Computed values

Task: estimate the LDA result for SnGe<sub>2</sub>SiO<sub>8</sub> (space group Imm2) (at 8 GPa).
Answer: hole mass (harmonic mean over directions) 1.245 m_e

Task: estimate the SevenNet-0 (machine-learned potential) result for Ni<sub>2</sub>Al (space group P-3m1) (+4.5% uniaxial strain along [11-20], other dimensions held).
Answer: energy relative to the unstrained cell 16.78 meV/atom and uniaxial stress, positive in tension 9.935 GPa

Q: What does PBE give for InAlSe3 (space group P63/mmc) (on the lattice of InAlS3)?
A: The elastic constant C33 is 219.9 GPa and the elastic constant C44 is 40.73 GPa.

Task: estimate the PET-OMAD-S (machine-learned potential) result for InGaAsSb (space group Pmm2) (-1.5% biaxial strain in the (001) plane).
Answer: lowest optical phonon at the zone centre (negative if imaginary) 47.08 cm⁻¹

Q: What does PBE give for HgZnSeTe (space group P3m1)?
A: The bulk modulus is 46 GPa.

Q: What does PBEsol give for Be3Cd2Zn2Te7 (space group R3m)?
A: The mean electron effective mass is 0.13 m_e.

Task: estimate the PET-OMAD-S (machine-learned potential) result for AuGaSTe (space group R3m).
Answer: lowest optical phonon at the zone centre (negative if imaginary) 29.64 cm⁻¹

Task: estimate the PBE+U result for NiO (space group R-3m) (+3% uniaxial strain along [11-20], other dimensions held).
Answer: largest spin moment on one atom 1.719 μB
When unstrained NiO (rhombohedral, R-3m) is measured, the ordered moment is 2 μB (for Ni, neutron diffraction).

Q: What does Stillinger-Weber (force field) give for ZnTe (space group F-43m) (+1.2% biaxial strain in the (001) plane)?
A: The lowest optical phonon at the zone centre (negative if imaginary) is 275.8 cm⁻¹.

Q: What does PET-OMat-S (machine-learned potential) give for HfZrSnGeO<sub>8</sub> (space group Pm) (-1% uniaxial strain along [001])?
A: The volume is 12.0 Å³/atom.

Q: What does LDA give for RuNiGaAl (space group P4mm) (-3% biaxial strain in the (001) plane)?
A: The density of states within about 0.2 eV of the Fermi level is 0.365 states/eV per atom, the mean Fermi velocity is 5.304 10⁵ m/s, the energy relative to the unstrained cell is 24.16 meV/atom and the mean in-plane stress, positive in tension is -10.18 GPa.

Q: What does PBEsol give for CaPt<sub>2</sub>Cd (space group Fm-3m) (remark: doubtful)?
A: The density of states within about 0.2 eV of the Fermi level is 0.425 states/eV per atom.

Q: What does PBE give for hcp Mg (-3.6% biaxial strain in the (11-20) plane) (remark: without LO-TO splitting)?
A: The highest zone-center phonon frequency is 294 cm-1.
As measured, unstrained Mg (hcp, P63/mmc) has a highest zone-centre phonon of 7.23 THz (290 K, Γ3+ mode, from force-constant fit to measured phonon data).

Task: estimate the r2SCAN result for GeSiS2Se2 (space group P1) (P1 order with 58% unlike pairs).
Answer: density 3.530 g/cm³, mean distance to the nearest neighbour 2.200 Å, lattice constant a 6.061 Å, lattice constant b 6.152 Å and lattice constant c 8.193 Å

Q: What does HSEsol give for tetragonal PbTiO<sub>3</sub> (+2.4% uniaxial strain along [100])?
A: The calculated smallest direct gap is 3.773 eV.

Task: estimate the PBE result for ZrSiC2 (space group P3m1) (remark: doubtful).
Answer: mean electronic relative permittivity 16.43 and long-wavelength refractive index (mean over directions) 4.054

Q: What does PET-MAD-S 1.6 (machine-learned potential) give for MgAl<sub>3</sub>B<sub>8</sub> (space group Pmmm)?
A: The formation energy is -0.12 eV/atom.

Task: estimate the PBEsol result for KAuMnS<sub>2</sub> (space group I-4m2) (remark: not the ground state).
Answer: net magnetic moment 1.00 μB/atom

Task: estimate the PBE result for BaAl<sub>2</sub>SnO<sub>6</sub> (space group R32) (at 4.5 GPa) (remark: doubtful).
Answer: hole mass (harmonic mean over directions) 1.197 m_e

Task: estimate the PBE+U result for LaSm3Fe4O12 (space group Pm).
Answer: formation energy -2.85 eV/atom

Task: estimate the PET-OMat-S (machine-learned potential) result for TaNbWSi6 (space group P2).
Answer: bulk modulus 191 GPa

Q: What does PBE+D3(BJ) give for B4 MgSe?
A: The elastic constant C33 is 68.50 GPa, the elastic constant C44 is 13.30 GPa, the Poisson's ratio (Hill average) is 0.371, the longitudinal speed of sound in a polycrystal is 4.594 km/s, the transverse speed of sound in a polycrystal is 2.081 km/s and the elastic Debye temperature is 234.5 K.

Q: What does SevenNet-0 (machine-learned potential) give for SrAl2NbO6 (space group R32)?
A: The formation energy is -2.69 eV/atom.

Task: estimate the PBE0@PBE result for NaPF<sub>6</sub> (space group R-3) (on the lattice of NaAsF6).
Answer: calculated band gap 10.45 eV

Q: What does PBE+D3 give for ordered Ge<sub>0.5</sub>Si<sub>0.5</sub>O<sub>2</sub> (space group P2<sub>1</sub>) (-1.2% biaxial strain in the (100) plane)?
A: The hole mass (harmonic mean over directions) is 2.390 m_e, the energy relative to the unstrained cell is 0.674 meV/atom and the mean in-plane stress, positive in tension is -0.753 GPa.

Task: estimate the PBE result for LaFe<sub>2</sub>BSi (space group Cmcm).
Answer: formation energy -0.31 eV/atom

Q: What does PBEsol give for YScAl2O6 (space group P-3m1) (+1.2% biaxial strain in the (10-10) plane)?
A: The volume is 11.1 Å³/atom.

Task: estimate the r2SCAN result for TiSn<sub>3</sub>S<sub>4</sub>Se<sub>4</sub> (space group C2/m).
Answer: volume 24.7 Å³/atom

Q: What does LDA give for Fe2PtMn9 (space group P4/mmm) (-3% uniaxial strain along [100])?
A: The lattice constant c is 10.44 Å, the density is 10.74 g/cm³, the mean distance to the nearest neighbour is 2.385 Å, the shortest distance from Fe to its first shell of neighbours is 2.358 Å, the longest distance from Fe to its first shell of neighbours is 2.450 Å and the mean transverse strain is 1.116 %.

Q: What does PBE+D3(BJ) give for ordered W<sub>0.5</sub>Mo<sub>0.5</sub>S<sub>2</sub> (space group P-6m2) (at 4 GPa)?
A: The calculated smallest direct gap is 1.636 eV.
Experimentally, W0.5Mo0.5S2 (alloy, P63/mmc) at ambient pressure has a smallest direct gap of 1.85 eV (photoluminescence).

Q: What does optB88-vdW give for AgCrO<sub>2</sub> (space group C2/m) (-2% biaxial strain in the (100) plane)?
A: The net magnetic moment is 0.00 μB/atom.

Task: estimate the PBE result for Mo<sub>3</sub>MnN<sub>4</sub> (space group P2/m).
Answer: volume 9.7 Å³/atom